Simulation summary

| formula | symmetry | case | observed | method | remark | result |
|---|---|---|---|---|---|---|
| Ba2NiO4 | I4/mmm | - | - | r2SCAN | - | volume 14.6 Å³/atom |
| triclinic W₈HgSr₁₅O₄₀ | P1 | - | - | r2SCAN | - | bulk modulus 89 GPa |
| monoclinic ZnY₂F₈ | P2₁/c | - | - | r2SCAN | - | bulk modulus 82 GPa |
| perovskite TiYO₃ | Pnma | (010) facet | - | r2SCAN | - | ionization energy 3.23 eV |
| BaAl2Si3S10 | P4/mcc | - | - | r2SCAN+rVV10 | with most of the surface rearranged | mean surface energy of the equilibrium shape 0.35 J/m²; share of the equilibrium shape on its main form of face 44 %; flatness of the equilibrium shape 1; elongation of the equilibrium shape 3.34; sphericity of the equilibrium shape 0.79; formation energy of a 5 nm particle -1.066 eV per atom |
| rhombohedral SF₈ | R-3 | (10-17) facet | - | r2SCAN+rVV10 | - | ionization energy 9.25 eV |
| rhombohedral CdCaS₂ | R-3m | (10-14) facet | - | r2SCAN+rVV10 | - | surface energy 0.57 J/m2 |
| rhombohedral Zn₇Mg₄O₁₁ | R-3m | - | - | r2SCAN | - | density 5.77 g/cm³; energy above competing phases 64 meV/atom; cohesive energy 4.25 eV/atom |
| rhombohedral Hf₉Y₂₀N₃₂ | R32 | - | - | HSE06 | - | theoretical least direct gap 1.55 eV; density 7.36 g/cm³; energy above competing phases 40 meV/atom |
| triclinic LiIn₇V₇O₃₂Cl | P1 | - | - | r2SCANh | - | net magnetic moment 0.00 μB/atom |
| orthorhombic Mg₂₃SrO₂₄ | Fmmm | - | - | HSE06 | - | theoretical band gap 6.18 eV |
| Cu7Se4 | C2/m | - | - | r2SCAN | - | density 6.44 g/cm³; energy above competing phases 30 meV/atom; cohesive energy 3.54 eV/atom; states at Fermi level 0.52 per eV per atom |
| tetragonal Mg₃Sb₂O₈ | I-42d | - | - | r2SCAN | - | net magnetic moment 0.00 μB/atom |
| trigonal Y₂NaS₃ | P-3m1 | - | - | PBEsol | - | volume 21.4 Å³/atom |
| Ti5TaBi2 | P4/mmm | face: (0 0 1) | - | r2SCAN, with faces that a learned potential relaxed and DFT didn't | - | formation energy of a 5 nm particle, from slabs that a learned potential relaxed and DFT didn't 0.106 eV per atom |
| orthorhombic CrTb₈Te₁₃Cl | Cmc2₁ | - | volume = 28.20 Å³/atom (153 K, diffraction) | r2SCAN | - | volume 28.9 Å³/atom |